DFT results

[PBE+D3(BJ)] fluorite-type BaCl2: K0 = 32 GPa [measured: BaCl2 (Pnma): bulk modulus = 47.2 GPa]
[WC] KO3Br (space group R3m): average electron effective mass = 0.67 m₀
[GGA-PBE] Ta (space group Im-3m), +1% biaxial strain in the (001) plane, other dimensions held: mean density of states in a window of roughly ±0.2 eV centred on EF = 1.330 states/eV per atom, avg. Fermi velocity vF = 5.990 10⁵ m/s, free-carrier plasma energy averaged over all directions = 8.873 eV, intraband plasma energy for polarisation parallel to the basal plane = 8.836 eV, Drude plasma frequency for light polarized along c = 8.945 eV, ρ × λ (directional average) = 4.233 10⁻¹⁶ Ω m² [measured: unstrained Ta (Im-3m): plasma energy = 6.2 eV, plasma energy = 7.2 eV (295 K, Drude fit)]
[GGA-PBE] hexagonal ReB2, -1% uniaxial strain along [0001]: mean density of states in a window of roughly ±0.2 eV centred on EF = 0.210 states/eV per atom, E_strained − E_unstrained = 2.883 meV/atom, uniaxial stress (+ tensile, − compressive) = -10.19 GPa
[DFT-LDA] W2CSi (space group Pmm2): enthalpy of formation = 0.1 eV/atom
[GGA-PBE] SiGe (space group R-3m): volume per atom = 22 A^3/atom
[HSE06@PBE] Sr2ZnN2 (space group I4/mmm): calculated bandgap = 1.7 eV
[PET-OMAD-S (machine-learned potential)] PdGa (space group P213): K0 = 143 GPa
[RPBE+D3] cubic ZnSe, -2.4% uniaxial strain along [001]: E_strained − E_unstrained = 1.668 meV/atom, uniaxial stress (+ tensile, − compressive) = -0.920 GPa
[B3LYP] CdMg2N2 (space group P-3m1): calculated bandgap = 1.9 eV
[GGA-PBE] D022 VAl3: avg. Fermi velocity vF = 2.150 10⁵ m/s
[GGA-PBE] PtSnO2 (space group R-3m), on the lattice of PtCoO2: mean density of states in a window of roughly ±0.2 eV centred on EF = 0.321 states/eV per atom